Computed values

Within GGA-PBE, a neutral Nb vacancy defect (next to 1 C and 3 O) in Nb$_{2}$CO$_{2}$Se (P2$_{1}$, No. 4) (24-site supercell, all Δμ = 0 relative to the elemental phases) (remark: doubtful: it includes the strain energy of another functional's geometry) is found to have an E$_{form}$ of 4.4 eV. Within r²SCAN, ordered Mg$_{0.6}$Zn$_{0.4}$O (C2/m, No. 12) is found to have an average electron effective mass of 0.31 mₑ. Mg$_{6}$SiSn$_{2}$ (Immm, No. 71) was studied in TPSS (remark: doubtful: it includes the strain energy of another functional's geometry), where its E$_{f}$ equals -0.2 eV/atom. A neutral In vacancy (10-fold site) in In5Bi (R-3m) (24-atom cell) was studied in GGA-PBE, where its average outward displacement of the defect's nearest neighbors equals -0.045 Å and its greatest distance moved by any host atom equals 0.211 Å. The (11-20) face of CaBe$_{2}$As$_{2}$ (P-3m1, No. 164) (7.6-Å-thick slab) was studied in PET-OMat-S+D3(BJ) (machine-learned potential), where its surface formation energy equals 1.0 J m-2. Within r²SCAN, LiNi2Sn (Fm-3m) is found to have an E$_{f}$ of -0.2 eV/atom. The (11-20) face of TaCo$_{2}$Cu (P3m1, No. 156) (8.0-Å-thick slab) was studied in r²SCAN (remark: doubtful: it includes the strain energy of another functional's geometry), where its surface formation energy equals 1.7 J m-2. Within GGA-PBEsol, ordered Ga$_{1.5}$Al$_{0.5}$NP (Cm, No. 8) is found to have an E$_{f}$ of -0.4 eV/atom. The (110) face of Y$_{2}$Sc$_{2}$InN$_{5}$ (I4mm, No. 107) (7.0-Å-thick slab) was studied in GGA-PBEsol, where its average nearest-neighbor distance equals 2.227 Å, its vertical distance between the film's topmost and bottommost nuclei equals 4.765 Å and its minimum distance between any two atoms equals 2.125 Å. Within LDA, the (100) surface of CuSe2 (Pnnm) (5.0 Å film) is found to have a near-Fermi-level density of states (DOS, window half-width ≈ 0.2 eV) of 0.573 states/eV per atom. The (110) face of chalcopyrite AgInTe$_{2}$ (7.0-Å-thick slab) was studied in GGA-PBE, where its CBM depth below vacuum equals 4.1 eV. The (010) face of Ag$_{2}$O$_{3}$ (Fdd2, No. 43) (9.6-Å-thick slab) was studied in GGA-PBE, where its CBM depth below vacuum equals 6.7 eV. Within rSCAN, MgGeCS (Pmm2, No. 25) is found to have an average volume per atom of 17 Å³/atom. Within GGA-PBE, RbAlHf2S5O (Amm2) is found to have an E$_{f}$ of -1.5 eV/atom. A neutral In-on-Ga antisite in a sheet of InGaSe2 (48-atom cell, from the pure elements) was studied in GGA-PBEsol, where its E$_{form}$ equals 0.1 eV. Within PBE+D3(BJ), the (100) surface of GeSiO4 (Pmn21) (5.6 Å film) is found to have a CBM depth below vacuum of 5.4 eV. Within GGA-PBE, the (11-20) face of NaCrSSe (R3m, No. 160) (7.4-Å-thick slab) is found to have an IP of 4.1 eV. Within GGA-PBE, a neutral Be vacancy defect in alpha-quartz BeF$_{2}$ (27-atom supercell) is found to have a calculated largest eigenvalue gap in the neighborhood of the Fermi level of 6.936 eV and a calculated HOMO-LUMO gap of 0.434 eV. Within GGA-PBE, the (11-20) surface of InGa2AlAs4 (R3m) (8.3 Å film) is found to have an average nearest-neighbor distance of 2.492 Å, a vertical distance between the film's topmost and bottommost nuclei of 7.221 Å and a minimum distance between any two atoms of 2.451 Å. The (001) face of rock-salt BaSe (9.9-Å-thick slab) was studied in PBE+rVV10L, where its CBM depth below vacuum equals 2.4 eV. When BaSe (cubic, Fm-3m) is measured, the electron affinity is 0.95 eV (298 K). Au5CuSn6 (P-3m1) was studied in MACE-MPA-0 (machine-learned potential), where its bulk modulus B equals 72 GPa. Within LDA, the (100) face of beta-Sn (14.8-Å-thick slab) (remark: doubtful: it includes the strain energy of another functional's geometry) is found to have a surface formation energy of 0.6 J m-2. As measured, Sn (I41/amd) has a mean surface energy of 0.685 J/m² (solid-vapour, at the melting point). WC-type MoP was studied in CHGNet 0.3.0 (machine-learned potential), where its average volume per atom equals 15 Å³/atom. Experimentally, it has a volume of 14.35 Å³/atom (diffraction). Within GGA-PBEsol, the (100) face of SrAl$_{4}$ (I4/mmm, No. 139) (13.2-Å-thick slab) is found to have a surface formation energy of 0.9 J m-2. ThCu2 (P6/mmm) was studied in r²SCAN, where its a equals 4.364 Å and its unit-cell edge length c equals 3.487 Å. When it is measured, a = 4.387, c = 3.472 Å (AlB2 type). GaAl5Sb5As (Pm) was studied in SevenNet-l3i5 (machine-learned potential), where its isotropic shear modulus μ (Hill approximation) equals 17.91 GPa, its Hill-averaged Young's modulus equals 47.76 GPa, its largest normal-mode wavenumber at the simulation cell's Brillouin-zone center equals 307.8 cm⁻¹, its E$_{mix}$ (ref. GaAl$_{5}$Sb$_{6}$ and GaAl$_{5}$As$_{6}$, both Pm) equals 16.79 meV/atom, its polycrystalline Poisson's ratio ν (Hill average) equals 0.333 and its empirically predicted hardness H$_{V}$ equals 2.705 GPa. The (110) face of AlAs (12.2-Å-thick slab) was studied in r²SCAN+rVV10, where its IP equals 5.6 eV. In the lab, AlAs (F-43m) shows an ionisation energy of 6 eV. Within GGA-PBEsol, Si replacing Ga (site 2 of 2) in InGa$_{2}$Al$_{3}$P$_{6}$ (Cm, No. 8) (on 1 of 6 sublattice sites) is found to have an a of 14.40 Å, a lattice constant b of 3.948 Å, a unit-cell edge length c of 9.213 Å, a doped-site bond distance d$_{avg}$, averaged over the 4 nearest neighbours of 2.295 Å and a ΔV$_{atom}$/V$_{atom}$ of -0.399 %. Within GGA-PBEsol, ordered Fe$_{2}$Al$_{0.5}$Ga$_{0.5}$O$_{4}$ (F-43m, No. 216) is found to have an E$_{f}$ of -1.6 eV/atom. Within LDA, the (010) face of CdSb (Pbca, No. 61) (12.2-Å-thick slab) is found to have a CBM depth below vacuum of 4.3 eV. A (0001)-cut slab of CrSn$_{2}$ (thickness ~10 Å, Mo replacing the outermost Cr atoms) was studied in GGA-PBE, where its near-Fermi-level density of states (DOS, window half-width ≈ 0.2 eV) equals 0.752 states/eV per atom, its spin polarization around the Fermi energy equals 0.52 % and its largest single-site spin moment (m$_{max}$) equals 2.676 μ_B. Mg6TeSeO12 (R-3) was studied in rSCAN, where its average electron effective mass equals 0.54 mₑ.